Simulation summary

Formula & Symmetry & Case & Method & Volume [Å³ per atom] & observed \\
\hline
CdMgSSe & R3m, No. 160 & biaxially strained by -0.75% in the (0001) plane & MS-PBEl & 26 & - \\
Si$_3$Ge$_7$ & R3m, No. 160 & - & Tersoff (force field) & 22 & - \\
BaSiN2 & Cmce & - & PBEsol & 15 & volume = 15.09 Å³/atom (150 K, diffraction) \\
Sn3Se4Te2 & P3m1 & - & LDA & 26 & - \\
LiLuC2O6 & R-3 & +0.8% uniaxial strain along [0001] & PBEsol & 10 & - \\
ZrHfS$_3$Se & P3m1, No. 156 & - & r2SCAN+rVV10 & 23 & - \\
Ba2MgCu & R3m & - & optB88-vdW & 40 & - \\
Zr$_5$MoN$_6$ & P$\bar{6}$m2, No. 187 & - & SevenNet-l3i5 (machine-learned potential) & 12 & - \\
AgAuCu2Sn8 & I4/mmm & - & r2SCAN & 24 & - \\
SrRu$_2$SiP & I4mm, No. 107 & - & HSE06 & 18 & - \\
hexagonal delafossite ScCuO$_2$ & - & at a pressure of 2.5 GPa & PET-OMat-S+D3(BJ) (machine-learned potential) & 13 & ScCuO2 (P63/mmc) at ambient pressure: volume = 12.78 Å³/atom (11 K, diffraction) \\
Si$_7$C & P$\bar{4}$m2, No. 115 & biaxially strained by -0.5% in the (001) plane & r2SCAN & 17 & - \\